How well do first-principles methods describe C4H5AgN4S2 (P-1)?

Volume. Calculations give 12.21 Å³/atom with r2SCAN+rVV10. Experiment gives 13.21 Å³/atom (293 K, diffraction).